Computed values

We ran WC on hexagonal W₃RuCN₃ (P-6m2) and found that its density of states within about 0.2 eV of the Fermi energy is 0.528 states/eV per atom.
When orthorhombic TlCs₂Cl₃ (Immm) (ε_biax = +0.75% in the (001) plane) is calculated with SCAN+rVV10, the ΔE vs. the undeformed cell is 0.264 meV atom⁻¹ and the average of the two in-plane principal stresses (tension taken as positive) is 0.202 GPa.
When hexagonal KC (P-62m) is calculated with r²SCAN, the cell volume per atom is 23.8 Å³/atom. In experiments on KC (C2/m), the volume is 32.07 Å³/atom (diffraction).
When ZrTiGeS6 (P3m1) is calculated with r2SCAN+D3(BJ), the directional harmonic mean hole mass ⟨1/m_h*⟩⁻¹ is 0.280 m_e.
When monoclinic ordered Ge₀.₂₅Si₀.₇₅ (Cm) is calculated with HISS, the calculated E_g (direct) is 1.684 eV.
We ran GGA-PBEsol on CaC2-type barium peroxide (+1.5% axial strain in the [001] direction) and found that its ΔE vs. the undeformed cell is 1.372 meV atom⁻¹ and its uniaxial tensile stress (negative in compression) is 1.753 GPa.
When ZrS2 (Pbca) is calculated with evGW@r2SCAN, the calculated E_g (direct) is 1.950 eV.
When monoclinic Sn₂La₂S₃OCl₂ (Pm) (with the lattice vectors of La₂Pb₂S₃OCl₂) is calculated with GGA-PBEsol, the mean nearest-neighbour distance is 2.589 Å and the mean radius of the first coordination shell around the tin site is 2.683 Å.
We ran GGA-PBEsol on orthorhombic Zn₆Cu₂Ag₂LuLa (Imm2) and found that its cell volume per atom is 16.8 Å³/atom.
We ran r²SCAN on Ca3Pb6BiSb2 (C2/m) and found that its lowest ω_opt(Γ) (< 0 if imaginary) is 16.88 cm⁻¹.
When tetragonal AlGa₂P₃ (I-4m2) (ε_biax = +1% in the (001) plane) is calculated with DD-r2SCANH, the calculated E_g (direct) is 2.424 eV.
When Ti3VMo2Ru2N4 (C2) is calculated with DFT-LDA, the density of states within about 0.4 eV of the Fermi energy is 0.658 states/eV per atom.
We ran GW (G0W0 from PBEsol) on rhombohedral AlCd₃ScO₆ (R3m) (P = 8 GPa) and found that its calculated E_g (direct) is 1.879 eV.
We ran r²SCAN on cubic RhW₂ (Fd-3m) (with the lattice vectors of Cr₂Rh) and found that its lowest ω_opt(Γ) (< 0 if imaginary) is 15.61 cm⁻¹.
We ran mBJ on trigonal ZnHgCdTe₃ (P3m1) and found that its calculated E_g (direct) is 1.017 eV.
We ran GGA-PBEsol on monoclinic sodium ozonide (NaO₃) (P2₁) (P = 5 GPa) (remark: doubtful: the cell's symmetry or starting geometry may have kept it from a lower structure) and found that its lowest ω_opt(Γ) (< 0 if imaginary) is 75.66 cm⁻¹.